DFT results

crystal; space group; functional; result; experiment
tetragonal Ge3 Hf2 Ta3 Yb1; I4/mmm; PBEsol; energy to lift an f electron into the empty bands, in the Hubbard-I limit 5.4 eV; -
GdOF; Cm; the learned potential PET-OMATPES, at its own relaxed structure and not DFT's; "volume in a learned potential, at its own relaxed structure 19.81 Å³ per atom; formation energy in a learned potential, at its own relaxed structures -3.947 eV per atom; energy above rivals in a learned potential, at its own relaxed structures 176 meV per atom"; GdOF (R-3m): formation enthalpy -4.148 eV/atom (powder, 298 K, oxide melt drop solution calorimetry)
monoclinic F4 Rb1 Rh1; C2/c; r2SCAN; net magnetic moment 0.0 μB per atom; -
CaIn2Te4; Cccm; HSE06; calculated least direct gap 1.89 eV; -
Ac2SeS2; Pnma; HSE06; calculated band gap 1.8 eV; -
tetragonal Ag1 Al2 Li1 S4; I-4; r2SCAN; volume 20 Å³ per atom; -
YPt2; Fd-3m; PBE; "shear modulus 74.9 GPa; Young's modulus 195 GPa"; -
orthorhombic LaFeO3; Pnma; r2SCAN+U; "largest altermagnetic splitting 0.09 eV; mean altermagnetic splitting 0.012 eV; lead of the best altermagnetic order over the best other 33.1 meV per magnetic atom"; -
chalcopyrite AgInS2; I-42d; r2SCAN; net magnetic moment 0.0 μB per atom; -
trigonal As1 Ni1 O6 Sc1; P312; r2SCAN+U; net magnetic moment 0.0 μB per atom; -
trigonal Cl6 Mo1 Tl1; P-31m; r2SCAN+U+rVV10; formation energy -1.0 eV per atom; -
trigonal Bi1 Ir1 Se1; P-3m1; r2SCAN+rVV10; "density 10.67 g/cm³; cohesive energy 4.29 eV/atom; states at Fermi level 0.573 per eV per atom"; Bi1 Ir1 Se1 (pyrite type, P213): density 12.82 g/cm³ (298 K, ordered, X-ray density)